Computed values

formula	symmetry	case	functional	remark	result	measured
monoclinic GaIn3Sc2N6	Cm, #8	-	PET-MAD-S 1.6 (machine-learned potential)	-	enthalpy of formation -0.69 eV per atom	-
trigonal BiCd2AsTe6	P31m, #157	-	PBE	-	mean atomic volume 32.6 Å³ per atom	-
hexagonal tantalum diselenide	P63/mmc, #194	-	LDA	-	mean atomic volume 20.9 Å³ per atom	volume = 21.58 Å³/atom (diffraction)
trigonal ordered Ge0.25Si0.75C	P3m1, #156	(0001) in-plane biaxial strain of -1.5%, no out-of-plane cell relaxation	GW (G₀W₀@PBEsol)	-	calculated lowest direct band-gap energy E_dir 4.225 eV	-
zirconium disulfide	-	isolated sheet, uniaxial Δa/a_0 = +1.5%, with a the shortest lattice vector	GFN1-xTB (tight binding)	-	calculated lowest direct band-gap energy E_dir 1.096 eV	-
Sb2STe2	-	isolated sheet, ε_biax = +1.5% in plane	PBEsol	-	strain-induced change in total energy 3.177 meV per atom; mean in-plane stress (σ_xx + σ_yy)/2 (negative in compression) 1.221 N/m	-
trigonal Nb5ZrCN5	P3m1, #156	[11-20] axis strained uniaxially by +3%	PBEsol	-	mean atomic volume 10.9 Å³ per atom	-
trigonal ordered In0.5Ga0.5N	P3m1, #156	(0001) in-plane biaxial strain of +2%, no out-of-plane cell relaxation	PET-OMat-S (machine-learned potential)	-	lowest ω_opt(Γ) (< 0 if imaginary) 111.4 1/cm	-
tetragonal Al2PtCo	P4/mmm, #123	with the lattice vectors of CoNiAl2	PBE	-	average nearest-neighbor distance ⟨d_NN⟩ 2.457 Å; mean Pt-site bond distance (CN = 8) 2.569 Å	-
orthorhombic NbTaTiN3	Imm2, #44	(010)-plane biaxial strain: +2.4%	PBEsol	-	calculated band gap 0.00 eV	-
hexagonal osmium	P63/mmc, #194	[11-20] axis strained uniaxially by +1%	LDA	-	electronic DOS in a window of about ±0.2 eV centered on the Fermi energy 0.569 states/eV per atom; average v_F 8.057 10⁵ m/s; strain-induced change in total energy 2.642 meV per atom; uniaxial tensile stress (negative in compression) 6.548 GPa	-
rhombohedral zinc oxide	R-3m, #166	with the lattice vectors of NiO	PBE	-	maximum zone-centre phonon frequency ω_max of the modelled cell 566.5 1/cm	-
hexagonal NiRuGe	P63/mmc, #194	-	PBE	doubtful: it includes the strain energy of another functional's geometry	enthalpy of formation -0.08 eV per atom	-
hexagonal hafnium diboride	P6/mmm, #191	with the lattice vectors of AlB2	PBEsol	without LO-TO splitting	ω_max(Γ) 974 1/cm	-
orthorhombic TaTi2NbGe4	Pmmm, #47	at p = 16 GPa	LDA	-	calculated band gap 0.00 eV	-
monoclinic Al4Mo6Nb5Ta	C2, #5	(001)-plane biaxial strain: -1.2%	r²SCAN	doubtful	electronic DOS in a window of about ±0.4 eV centered on the Fermi energy 0.788 states/eV per atom	-
monoclinic NbCuO3	Cc, #9	-	MACE-MPA-0+D3(BJ) (machine-learned potential)	-	Debye characteristic temperature from elastic data 386.1 K	-
zabuyelite (lithium carbonate)	C2/c, #15	(100)-plane biaxial strain: -0.75%	PBE	-	unit cell dimension a 8.393 Å; b 4.978 Å; lattice parameter c 6.272 Å; ρ_calc 2.046 g/cm³; average nearest-neighbor distance ⟨d_NN⟩ 1.497 Å; shortest bond length from Li to its first coordination sphere 1.901 Å	Li2CO3 (C2/c): a = 8.345, b = 4.975, c = 6.16 Å (4 K, neutron powder diffraction, on the paper's own axes); unstrained Li2CO3 (C2/c): density = 2.11 g/cm³ (273 K)
wurtzite AlAs	P63mc	+3% biaxial strain in the (0001) plane, other dimensions held	LDA	without LO-TO splitting	ω_max(Γ) 343 1/cm	unstrained AlAs (zinc blende, F-43m): highest zone-centre phonon = 363 cm⁻¹ (Raman)
ottemannite tin sesquisulfide	-	(010)-plane biaxial strain: +2%	LDA	-	harmonic average of the effective mass of holes over crystal directions 0.749 m_0; strain-induced change in total energy 3.002 meV per atom; average in-plane stress (tensile positive) 1.026 GPa	-
monoclinic ScSbTe3	Cm, #8	at p = 1 GPa	PET-OMat-S+D3(BJ) (machine-learned potential)	-	mean atomic volume 27.8 Å³ per atom	-
ZnIn2S4	Aem2	-	LAK	doubtful: it includes the strain energy of another functional's geometry	relative energy vs. I-4 ordering 12.92 meV per atom	-
orthorhombic Sn2SbVO6	Pmm2, #25	-	HSE06	-	calculated band gap 0.00 eV	-
rhombohedral Ta2AuLiO6	R3, #146	with the lattice vectors of LiAgTa2O6	PBEsol	doubtful	effective mass of electrons 1.16 m_0	-